Simulation summary

## orthorhombic Sn₂Au₂AgIn (#71)
r²SCAN results
volume: 21.7 Å³ per atom

## rhombohedral Co₄MgO₅ (#160)
rigid-ion Morse (force field) results
second-order elastic constant C44: 28.38 GPa

## tetragonal TiZrBa₂O₆ (#123), at a pressure of 10 GPa
LDA results
calculated band gap: 1.92 eV
experiment: TiZrBa2O6 (alloy, Pm-3m) at ambient pressure: band gap = 3.3 eV (diffuse reflectance)

## B2 ZnY
SevenNet-0 (machine-learned potential) results
volume: 23.0 Å³ per atom
experiment: volume = 22.56 Å³/atom (diffraction)